Calculated properties

Within RPBE+D3, InAlSb2 (P-4m2) (remark: doubtful: it includes the strain energy of another functional's geometry) is found to have a ΔE (vs. F-43m phase) of -5.87 meV/atom.
Within r2SCAN meta-GGA, O7 Sc1 Si2 Y1 (C2, #5) (+3.6% biaxial strain parallel to (001)) (remark: doubtful: two programs disagree under PBEsol) is found to have a harmonic mean of the directional hole effective masses of 2.127 m0.
Ba2LaSbO6 (R-3) was studied in HSE06@PBE (remark: doubtful: the k-points may have missed a band edge, or a crossing of bands), where its theoretical E_g^dir equals 6.049 eV.
Within SevenNet-l3i5 (machine-learned potential), ScSi2TaO8 (I-4m2) is found to have a G_H of 99.92 GPa, an E_Hill of 261.8 GPa, a C11 of 402.2 GPa, a C12 of 98.60 GPa, a C13 of 153.4 GPa and a C33 of 472.6 GPa.
Within WC, Al1 Ga1 In1 P3 (Imm2, #44) is found to have a theoretical bandgap of 1.40 eV.
Hf1 Mo1 N2 (P-6m2, #187) was studied in DFT-LDA, where its mass per unit volume equals 12.15 g/cm³, its nearest-neighbor distance averaged over all atoms equals 2.165 Å, its length of lattice vector a equals 2.955 Å, its unit-cell parameter c equals 5.467 Å and its average Mo-site bond length (6 nearest neighbors) equals 2.143 Å.
Within DFT (PBEsol), KCrAs (P4/nmm) is found to have a mass per unit volume of 3.432 g/cm³, a nearest-neighbor distance averaged over all atoms of 2.700 Å, a length of lattice vector a of 3.800 Å, a unit-cell parameter c of 11.12 Å and an average Cr-site bond length (4 nearest neighbors) of 2.446 Å.
Within DFT (PBEsol), Ge3 Si2 Sn1 (I-4m2, #119) is found to have a softest optical mode frequency at q = 0 (negative if unstable) of 60.04 cm-1.
As2 Ga2 Sc1 Ta1 (F222, #22) (+1.5% biaxial strain parallel to (100)) was studied in DFT (PBEsol), where its longest Ta bond length in the first coordination shell equals 2.967 Å and its lattice strain perpendicular to the (100) planes equals -0.893 %.
Be12 Zr1 (I4/mmm, #139) was studied in PET-OMat-S (machine-learned potential) (remark: without LO-TO splitting), where its highest optical phonon frequency at Γ equals 792 cm-1.
Al1 Ga1 In2 N4 (Pm, #6) was studied in r2SCAN meta-GGA, where its conduction-band effective mass equals 0.14 m0.
Within rev-vdW-DF2, Ge3 O8 Sn5 (Cm, #8) is found to have a theoretical E_g^dir of 1.631 eV.
Al1 Ga2 O6 Sc1 (R3, #146) (-1.5% biaxial strain parallel to (0001)) was studied in DFT (PBE), where its average in-plane stress (tensile positive) equals -6.702 GPa.
Al2 C4 Mo3 Ti3 (P3m1, #156) (at 2.5 gigapascals) was studied in DFT (PBEsol), where its D(E) averaged from about 0.4 eV below to about 0.4 eV above E_F equals 0.411 states/eV per atom.
O8 Sn1 Ti3 (C2/m, #12) (+2.4% biaxial strain parallel to (001)) was studied in DFT-LDA, where its longest Sn bond length in the first coordination shell equals 2.067 Å and its lattice strain perpendicular to the (001) planes equals -3.092 %.
Al7 As2 N2 P3 (Imm2, #44) was studied in DFT (PBEsol), where its length of lattice vector a equals 3.714 Å, its cell parameter along the b axis equals 3.717 Å, its unit-cell parameter c equals 35.50 Å, its mass per unit volume equals 3.115 g/cm³, its nearest-neighbor distance averaged over all atoms equals 2.210 Å and its minimum first-shell distance around N equals 2.018 Å.
Within HSE06@PBE, Al1 Ga2 In1 O6 (Cm, #8) is found to have a theoretical bandgap of 3.27 eV.
Within DFT-LDA, cubic perovskite TlMnF3 (+2.25% strain applied along the [001] axis) is found to have a theoretical bandgap of 1.68 eV.
Within PET-OMat-S (machine-learned potential), Ga3 Ge1 (Pm-3m, #221) is found to have an enthalpy of formation of 0.10 eV atom⁻¹.
Within HSE06@PBE, Ga1 In1 S3 (R3c, #161) (remark: doubtful: the step to a band edge, which was taken from another method's bands, may not hold here) is found to have a theoretical bandgap of 0.93 eV. Measurements on Ga1 In1 S3 (P61) find a band gap of 2.73 eV (imaging spectroscopic ellipsometry).
Within GW (G₀W₀@PBEsol), B2 NaCl is found to have a theoretical E_g^dir of 7.146 eV. Experiment gives NaCl (Fm-3m) a band gap of 9.0 eV (approximate value).
Within DFT-LDA, B2 CsH (+0.75% shear deformation between [110] and [001]) is found to have an elastic strain energy of 0.040 meV/atom and a shearing stress of 0.071 GPa.
Within PET-OMat-S (machine-learned potential), Al2 Co1 Cu1 (R3m, #160) is found to have a C44 of 57.76 GPa, a ν_VRH of 0.311, a longitudinal sound speed in the polycrystalline material of 5.747 km s⁻¹, a shear sound speed (polycrystalline) of 3.010 km s⁻¹ and a Debye characteristic temperature from elastic data of 422.5 K.
Hf3Mo3Sn2 (R32) (+2.4% biaxial strain in the (11-20) plane) was studied in r2SCAN meta-GGA, where its volume equals 19.1 Å^3/atom.